According to r²SCAN, VFe₃ in Pm3̄m (remark: doubtful) has a calculated band gap of 0.00 eV.
According to MACE-MPA-0 (machine-learned potential), Sr2Cu2Al in Immm has a shear modulus (Hill average) of 19.30 GPa, a Young's modulus (Hill average) of 47.99 GPa, a Poisson's ratio (Hill average) of 0.243, a longitudinal speed of sound in a polycrystal of 3.667 km/s, a transverse speed of sound in a polycrystal of 2.136 km/s and an elastic Debye temperature of 238.6 K.
At the LDA level, L12 PtPd3 in Pm-3m (-3% biaxial strain in the (001) plane) shows a calculated band gap of 0.00 eV.
According to HSEsol, Sc₂ZnAl in P4/mmm (+3% equibiaxial strain in (110), other strain components zero) has a density of states within about 0.2 eV of the Fermi level of 0.436 states/eV per atom, a mean Fermi velocity of 4.597 10⁵ m/s, an energy relative to the unstrained cell of 21.32 meV/atom and a mean in-plane stress, positive in tension of 5.658 GPa.
In the lab, MgSe (zinc blende, F-43m) shows a band gap of 4.05 eV (300 K). At the r²SCAN level, magnesium selenide (MgSe) in P4₂/mnm shows a calculated smallest direct gap of 3.293 eV.
At the PBE0 level, In₂Al₄P₃As₃ in P3m1 ((0001)-plane biaxial strain: +2%) shows a calculated band gap of 2.26 eV.
In experiments on BiNbO4 (Pnna), the highest zone-centre phonon is 894 cm⁻¹ (powder, Raman scattering at room temperature). At the PBEsol level, bismuth niobate (BiNbO₄) in Cmc2₁ (remark: without LO-TO splitting) shows a highest zone-center phonon of 857 cm-1.
According to r2SCAN+rVV10, Ca₂Na₂SeTeF₂ in P4mm has a hole mass (harmonic mean over directions) of 0.663 m_e.
According to B3PW91, B₂NP in I4̄2d ((001)-plane biaxial strain: -1.2%) has a calculated smallest direct gap of 3.939 eV.
At the mBEEF level, Ca2NI in P63/mmc (+2% biaxial strain in the (10-10) plane) shows an energy relative to the unstrained cell of 5.832 meV/atom and a mean in-plane stress, positive in tension of 1.978 GPa.
According to PET-OMat-S (machine-learned potential), ZrTi₂VGe₂ in P4mm has a formation energy of -0.49 eV/atom.
According to rVV10, Te₂Se in P6₃mc has a lowest optical phonon at the zone centre (negative if imaginary) of 22.58 cm⁻¹.